| Compound | Symmetry | Method | Remark | Result | measured |
|---|---|---|---|---|---|
| rubidium copper zirconium sulfide Rb3CuZrS4 | C2 | DFT-r2SCAN | - | cell volume per atom 30.8 Å^3/atom | - |
| copper tin sulfide Cu4SnS5 | I-4m2 | DFT-r2SCAN | - | cell volume per atom 19.1 Å^3/atom | - |
| Au2TiGa | Fm-3m | DFT-PBE | - | ρ_calc 12.47 g/cm³; E_hull (compound itself excluded from the hull) 79 meV atom⁻¹; atomisation energy per atom 3.82 eV/atom; total DOS at the Fermi energy 0.50 per eV per atom | - |
| SrMg2P2 | P-3m1 | DFT-PBE | - | ρ_calc 2.81 g/cm³; E_hull (compound itself excluded from the hull) -175 meV atom⁻¹; atomisation energy per atom 3.31 eV/atom | - |
| TiBH | R-3m | DFT-PBE | - | elastic shear modulus 148 GPa; Young's modulus of elasticity 356 GPa | - |
| potassium iron fluoride KFeF4 | Cmc21 | DFT-r2SCAN | - | total magnetic moment per atom 0.00 μ_B/atom | - |
| LiFeF4 | P2/c | r²SCAN+U | - | largest atomic magnetic moment 4.01 μ_B; magnetisation μ0M 0.00 T; energy of the lowest non-ferromagnetic order relative to the ferromagnetic state -11 meV per magnetic atom | - |
| hafnium gallium telluride Hf5GaTe2 | I4/mcm | DFT-PBE | - | total magnetic moment per atom 0.00 μ_B/atom | - |
| HfIrBe intermetallic | P-62m | DFT-PBEsol | - | total magnetic moment per atom 0.00 μ_B/atom | - |
| lithium manganese ruthenium chloride LiMnRuCl6 | C2 | r²SCAN+U+rVV10 | the magnetic order is undecided | largest atomic magnetic moment 4.47 μ_B; magnetisation μ0M 0.00 T | - |
| (PBrCl2)(POBr3) | P-1 | r²SCAN+D4 | - | total magnetic moment per atom 0.00 μ_B/atom | - |
| Cr3Se3Br2Cl | P31m | r²SCAN+rVV10 | - | formation energy -1.03 eV/atom | - |
| lanthanum copper sulfide LaCuS2 | P21/c | DFT-HSE06 | - | cell volume per atom 20.8 Å^3/atom | volume 20.70 Å³/atom (diffraction) |
| Rb2NaP | P63/mmc | DFT-HSE06 | - | theoretical bandgap energy 0.90 eV | - |
| Ba2Rh3Pb intermetallic | R-3m | DFT-r2SCAN | - | formation energy -0.30 eV/atom | - |
| titanium vanadium silicide Ti2VSi6 | C222 | DFT-PBE | - | formation energy -0.53 eV/atom | - |
| LiMo3C2O2 | P63/mmc | DFT-r2SCAN | - | total magnetic moment per atom 0.00 μ_B/atom | - |
| manganese cobalt antimonide Mn2CoSb | F-43m | DFT-r2SCAN | - | total magnetic moment per atom 0.00 μ_B/atom | saturation moment per atom 0.98 μB (polycrystal, 5 K, SQUID) |
| Ra2BiCoO6 | I4/mmm | r²SCAN+U | - | theoretical direct band gap 0.91 eV | - |
| NaAuF4 | P42/m | DFT-r2SCAN | - | high-frequency dielectric constant ε∞ (r2SCAN) 2.07 | - |
| CaSnP2Se6 | P21 | r²SCAN+rVV10 | - | formation energy -0.67 eV/atom | - |
| Na3AlCr2O6 | Cm | DFT-PBE | - | total magnetic moment per atom 0.00 μ_B/atom | - |
| calcium iridium silicide Ca5IrSi2 | Fmmm | DFT-r2SCAN | - | total magnetic moment per atom 0.00 μ_B/atom | - |
| TaSbO4 | C2/c | DFT-PBE | - | total magnetic moment per atom 0.00 μ_B/atom | - |